Computed values

At the HISS level, Ti8Fe2ZnCd in I4/mmm (+1.5% uniaxial strain along [001]) shows a calculated Eg of 0.00 eV.
According to r²SCAN, monoclinic ScAsSe3 in P2_1/m has a hole effective mass mh* harmonically averaged over directions of 0.379 mₑ, a G_VRH of 18.27 GPa, a Hill-averaged Young's modulus of 47.50 GPa, a Poisson's ratio (Voigt–Reuss–Hill average) of 0.300 and a polycrystalline longitudinal sound velocity of 3.663 km/s.
At the LAK level, tetragonal AlPdAu6 in I4/mmm shows a density of electronic states g(E) within roughly 0.2 eV on either side of the Fermi level of 0.274 states/eV per atom.
According to GGA-PBEsol, PtP2 in Pa-3 (on the lattice of PtAs2) has a calculated Eg of 0.40 eV.
According to DFT-LDA, rhombohedral BaPt2Ni in R-3m has a formation energy of -0.42 eV atom⁻¹.
According to optB86b-vdW, tetragonal ScZrAuZn in P4mm has a density of electronic states g(E) within roughly 0.2 eV on either side of the Fermi level of 1.000 states/eV per atom and a mean magnitude of the group velocity on the Fermi surface of 2.296 10⁵ m/s.
At the r²SCAN level, orthorhombic HfSi2C3 in Pmm2 shows a volume of 12.1 Å³ per atom.
At the GGA-PBEsol level, monoclinic LaGd3Y4Bi4 in C2/m shows a density of electronic states g(E) within roughly 0.4 eV on either side of the Fermi level of 1.102 states/eV per atom, an electron spin polarization in an energy window around EF of -18.52 %, a G_VRH of 33.74 GPa, a Hill-averaged Young's modulus of 85.18 GPa, a highest zone-center phonon frequency of the computed cell of 143.0 cm-1 and a maximum local spin moment of 7.360 μ_B.
At the LC-ωPBE level, cubic CaPdF6 in Fm-3m shows a calculated minimum direct band gap of 10.20 eV.
At the MS-PBEl level, BeCd3O4 in I-42m shows a volume of 13.6 Å³ per atom.
According to HSE, tetragonal Li2BaSe2 in I4/mmm (with the lattice vectors of Li2BaTe2) has a calculated Eg of 2.87 eV.
At the HISS+SOC level, trigonal V2Os in P-3m1 shows a volume of 13.1 Å³ per atom.
At the r²SCAN level, tetragonal Ti2Ir in I4/mcm (with the lattice vectors of Zr2Ir) (remark: without LO-TO splitting) shows a highest-frequency Γ mode without LO–TO splitting of 227 cm-1.
According to GGA-PBEsol, trigonal Hg5ZnSe2Te4 in P3m1 has a G_VRH of 14.96 GPa, a Hill-averaged Young's modulus of 40.46 GPa, a single-crystal elastic constant C11 of 69.34 GPa, a single-crystal elastic constant C12 of 34.87 GPa, a single-crystal elastic constant C13 of 31.29 GPa and a single-crystal elastic constant C33 of 76.87 GPa.
According to GGA-PBEsol, tetragonal Nb4Mn in I4/m has a bulk modulus K of 199 GPa.
Measurements on B (R-3m) at ambient pressure find a volume of 7.32 Å³/atom (diffraction). At the PET-OMAD-S (machine-learned potential) level, alpha-B in R-3m (at 5 GPa) shows a volume of 7.0 Å³ per atom.
At the HSE level, OsInO4 in P21/c (remark: doubtful) shows a calculated Eg of 0.74 eV.
According to SevenNet-0+D3(BJ) (machine-learned potential), orthorhombic Rb2LiSb in Cmcm has a formation energy of -0.44 eV atom⁻¹.
According to GGA-PBEsol, tetragonal La2Cr2O3Se2 in I4/mmm (remark: not the ground state) has a calculated Eg of 0.00 eV.
At the DFT-LDA level, Sr2Ag2SiGe in P4mm shows a volume of 23.0 Å³ per atom.
According to GGA-PBEsol, Ti2NiAg in Fm-3m (on the lattice of Sc2NiAg) has a density of electronic states g(E) within roughly 0.2 eV on either side of the Fermi level of 1.595 states/eV per atom, a mean magnitude of the group velocity on the Fermi surface of 1.968 10⁵ m/s, an electron spin polarization in an energy window around EF of 30.68 % and a maximum local spin moment of 0.589 μ_B.
According to PET-OMat-S (machine-learned potential), trigonal CuGeBi in P3m1 has a formation energy of 0.19 eV atom⁻¹.
At the AM05 level, tetragonal LaAuN in P4/nmm shows a density of electronic states g(E) within roughly 0.2 eV on either side of the Fermi level of 0.329 states/eV per atom.
At the optB86b-vdW level, In2S in Cmcm (-3% biaxial strain in the (001) plane) shows a density of electronic states g(E) within roughly 0.2 eV on either side of the Fermi level of 0.228 states/eV per atom.
At the GGA-PBEsol level, SrAlGaGe2 in I-4m2 shows a bulk modulus K of 51 GPa.
According to SCAN+rVV10, tetragonal Y2SbO2 in I4/mmm has a formation energy of -3.06 eV atom⁻¹.
At the HSE level, Mg2Cd3S3Te2 in R3m (-1.6% uniaxial strain along [11-20]) shows a calculated minimum direct band gap of 0.943 eV, an E_strain of 1.130 meV atom⁻¹ and a uniaxial stress (tension positive) of -0.803 GPa.
At the PET-OMAD-S (machine-learned potential) level, cubic CaAgBi in F-43m shows a bulk modulus K of 47 GPa.
At the PET-OMAD-S (machine-learned potential) level, rhombohedral Hf2B in R-3m shows a volume of 15.9 Å³ per atom.
At the r²SCAN level, Ba2Cu3AgO4 in C2/m (+2% uniaxial strain along [010]) shows a calculated Eg of 1.79 eV.
According to GGA-PBEsol, monoclinic CaRu2S4O2 in C2 has a density of electronic states g(E) within roughly 0.2 eV on either side of the Fermi level of 0.623 states/eV per atom.
At the GGA-PBEsol level, K6B2AsP3 in P1 shows a volume of 28.6 Å³ per atom.